| compound | space group | method | volume [Å³ per atom] | measured |
|---|---|---|---|---|
| orthorhombic Cd2 Hf1 O4 | Pbam | PBE | 13.5 | - |
| Bi3SbSe2Te4 | Cm | PBEsol | 31.4 | - |
| alpha-MoO$_3$ | Pnma | rev-vdW-DF2 | 12.8 | volume 12.69 Å³/atom (diffraction) |
| orthorhombic Mo1 Ta1 | Cmmm | PBEsol | 16.4 | - |
| orthorhombic ordered Mg$_{2.5}$Zn$_{0.5}$Al | Amm2 | PBEsol | 19.4 | - |
| orthorhombic Hf1 O4 Si1 | Cmmm | PET-OMAD-S+D3(BJ) (machine-learned potential) | 10.0 | Hf1 O4 Si1 (I41/amd): volume 10.73 Å³/atom (diffraction) |
| TiGeO4 | I41md | PBE | 10.3 | - |
| trigonal Al1 Ga1 In2 P4 | P3m1 | PET-MAD-S 1.6+D3(BJ) (machine-learned potential) | 22.7 | - |
| TiTaGe2Si2 | C2 | PBEsol | 14.8 | - |
| trigonal ordered Mg$_{0.5}$Zn$_{0.5}$O | P3m1 | SevenNet-l3i5 (machine-learned potential) | 12.3 | - |
| monoclinic As1 Co2 Ga1 | P2$_1$ | PBE | 12.6 | - |
| monoclinic Al2 Ga1 In2 N8 Y3 | Cm | PET-OMAD-S (machine-learned potential) | 11.9 | - |
| cubic ordered Mg$_{0.75}$Zn$_{0.25}$Te | P$\bar{4}$3m | PBE+D3 | 32.6 | - |
| rhombohedral Mg1 N2 Si1 | R$\bar{3}$m | PBEsol | 8.4 | - |
| orthorhombic Cd1 Cs1 Se3 Y1 | Cmcm | PBE | 32.9 | volume 30.91 Å³/atom (153 K, diffraction) |
| monoclinic ordered GaSe$_{0.5}$S$_{0.5}$ | Cm | r²SCAN+D3(BJ) | 23.0 | - |
| orthorhombic Al1 As1 Ga1 P1 | Pmc2$_1$ | vdW-DF | 23.4 | - |
| trigonal Al1 As3 Ga2 In3 N3 | P3m1 | PET-MAD-S 1.6 (machine-learned potential) | 18.9 | - |
| orthorhombic Mo3 Ru1 Si8 | Cmmm | PBEsol | 14.9 | - |
| rucklidgeite (PbBi$_2$Te$_4$) | - | optB88-vdW | 36.8 | - |
| orthorhombic C1 Ti1 | Immm | PBE | 10.2 | C1 Ti1 (Fm-3m): volume 10.13 Å³/atom (diffraction) |
| CuSeO4 | Cmcm | SevenNet-0 (machine-learned potential) | 12.7 | - |
| monoclinic Ba1 C1 I1 N1 S1 | P2$_1$/m | optB88-vdW | 26.8 | - |
| Mn2SeSO8 | Amm2 | r2SCAN | 12.6 | - |
| monoclinic ordered In$_{0.75}$Ga$_{0.25}$N | Pm | PBE | 14.9 | - |
| trigonal Al3 Ga1 H4 Si4 Sr4 | P3m1 | PET-OMat-S (machine-learned potential) | 19.1 | - |
| tetragonal Ge2 O8 Ti1 Zr1 | I$\bar{4}$ | PBEsol | 9.9 | - |
| orthorhombic Ge1 O4 Pb1 | Pmn2$_1$ | AM05 | 12.1 | - |
| TiO2-II | Pbcn | rigid-ion Morse (force field) | 10.4 | TiO2 (P42/mnm): volume 10.41 Å³/atom (diffraction) |
| Zr | Fm-3m | r2SCAN | 23.3 | Zr (Im-3m): volume 23.72 Å³/atom (diffraction) |
| MgCdZn2S4 | R3m | PBEsol | 21.4 | - |
| triclinic N4 Nb3 P2 Ta3 | P1 | LDA | 12.2 | - |